Simulation summary

We ran DFT (PBEsol) on Pb₄Zn₃Te₇ in R3m, #160 and found that its V/N is 28.5 Å³/atom.
When Al₂W₂O₇ in C2/m, #12 (at 5 GPa) is calculated with hybrid DFT (HSE06) (remark: doubtful: it relaxed to a cell whose proportions differ from the given one's by over 8%), the V/N is 10.4 Å³/atom.
We ran DFT (r2SCAN) on Nb₂WTa₅ in Imm2, #44 and found that its V/N is 17.7 Å³/atom.
We ran hybrid DFT (HSE06) on MgCd2Hg2Te5 in I-4m2 (-2% uniaxial strain along [001]) and found that its V/N is 34.9 Å³/atom.
We ran DFT (r2SCAN) on SrCd₂YTe₄ in P2/m, #10 and found that its V/N is 32.2 Å³/atom.
When C₂₀H₁₃Br₂Sb in P-1, #2 is calculated with r2SCAN+D3(BJ), the V/N is 11.8 Å³/atom.
When tetragonal perovskite potassium niobate is calculated with hybrid DFT (HSE06), the V/N is 12.9 Å³/atom. Experiment gives it a volume of 12.98 Å³/atom (diffraction).
When MgHfZn in P4/nmm is calculated with DFT (PBEsol), the V/N is 18.8 Å³/atom.
When Zr₂TiS₄Se₂ in P3m1, #156 is calculated with PET-MAD-S 1.6+D3(BJ) (machine-learned potential), the V/N is 22.4 Å³/atom.
When Cs₂TlAlCl₆ in Fm-3m, #225 (-1.5% biaxial strain in the (111) plane) is calculated with DFT (PBEsol), the V/N is 30.0 Å³/atom.
When Ba₂TaTiO₆ in P4/mmm, #123 is calculated with DFT (r2SCAN), the V/N is 13.3 Å³/atom.
When Th3P4-type La₃Te₄ (-1% uniaxial strain along [110]) is calculated with MACE-MPA-0 (machine-learned potential), the V/N is 32.5 Å³/atom. Experimentally, unstrained La3Te4 (I-43d) has a volume of 31.79 Å³/atom (diffraction).
When NbAu₅ in Cmmm, #65 (-1% biaxial strain in the (001) plane) is calculated with hybrid DFT (HSE06), the V/N is 17.5 Å³/atom.
We ran SevenNet-l3i5 (machine-learned potential) on Mg2Al in C2/c and found that its V/N is 20.4 Å³/atom.
We ran DFT (r2SCAN) on YP₅ (yttrium pentaphosphide) in P2₁/m, #11 and found that its V/N is 20.4 Å³/atom.
We ran hybrid DFT (HSE06) on Rb5CuBiAs in R3m and found that its V/N is 39.2 Å³/atom.
When MgGa in C2/m, #12 (-0.8% uniaxial strain along [001]) is calculated with DFT (r2SCAN), the V/N is 18.8 Å³/atom. In experiments on unstrained MgGa (I41/a), the volume is 19.16 Å³/atom (diffraction).
When face-centered cubic Rn is calculated with HSE06+D3 (remark: doubtful: two programs disagree under rVV10), the V/N is 77.2 Å³/atom.
When wurtzite indium phosphide is calculated with hybrid DFT (HSE06), the V/N is 25.6 Å³/atom. When InP (F-43m) is measured, the volume is 25.03 Å³/atom (diffraction).
When Cs₃TaO₄ in I-42m, #121 is calculated with rSCAN, the V/N is 27.6 Å³/atom.
When InTa₃Bi₅ in P6/mmm, #191 (-2% biaxial strain in the (10-10) plane) is calculated with DFT (PBEsol), the V/N is 27.1 Å³/atom.
We ran MEAM (force field) on Mn₃FeCo₂Ni₆ in Pmm2, #25 (+2% biaxial strain in the (001) plane) and found that its V/N is 11.7 Å³/atom.
We ran DFT (r2SCAN) on Ca₂LaAg₂Al₇ in R-3m, #166 and found that its V/N is 20.5 Å³/atom.
When Ta₃Co₄Cu in Pmmm, #47 is calculated with DFT (PBEsol), the V/N is 12.9 Å³/atom.
When Cu2SrSnSe4 in I-42m (at 6 GPa) is calculated with MS1, the V/N is 22.3 Å³/atom.
When UCo₂Ge₂ in I4/mmm, #139 (+0.8% biaxial strain in the (001) plane) is calculated with SevenNet-l3i5 (machine-learned potential), the V/N is 15.9 Å³/atom. Experimentally, unstrained UCo2Ge2 (I4/mmm) has a volume of 15.81 Å³/atom (diffraction).
When Rh₇Zn in Fm-3m, #225 is calculated with hybrid DFT (HSE06), the V/N is 13.5 Å³/atom.
When Ba₄Zn₂Al in R-3m, #166 is calculated with MACE-MPA-0 (machine-learned potential), the V/N is 39.4 Å³/atom.
When Hg2Zn3S5 in R3m (-1% uniaxial strain along [1-100]) is calculated with PET-OMAD-S (machine-learned potential), the V/N is 21.4 Å³/atom.
When C₂₆H₁₈Se₂ in P-1, #2 is calculated with r2SCAN+D3(BJ), the V/N is 10.4 Å³/atom. As measured, it has a volume of 11.06 Å³/atom (292 K, diffraction).
When Fe₂Rh₅Pd in I4/mmm, #139 is calculated with DFT (r2SCAN), the V/N is 13.6 Å³/atom.
We ran PET-OMAD-S (machine-learned potential) on Pb₄SSeTe₂ in Fmmm, #69 and found that its V/N is 30.2 Å³/atom.